Simulation summary

SnSi3CGe3 [Pm], +2% biaxial strain in the (001) plane; PET-OMat-S (machine-learned potential); volume: 20.8 Å³ per atom
B31 NiSi, -2% isotropic strain within the (001) plane; PBE; volume: 12.0 Å³ per atom [expt.: unstrained NiSi (Pnma): volume = 12.09 Å³/atom (diffraction)]